How well do first-principles methods describe α-NaNH2 (Fddd)?

Volume. Calculations give 11.25 Å³/atom with DFT-r2SCAN, 11.38 Å³/atom with PET-OMAD-S (machine-learned potential), 11.12 Å³/atom with DFT-PBEsol and 10.01 Å³/atom with PBEsol+D3(BJ). In the lab it is 11.79 Å³/atom (diffraction).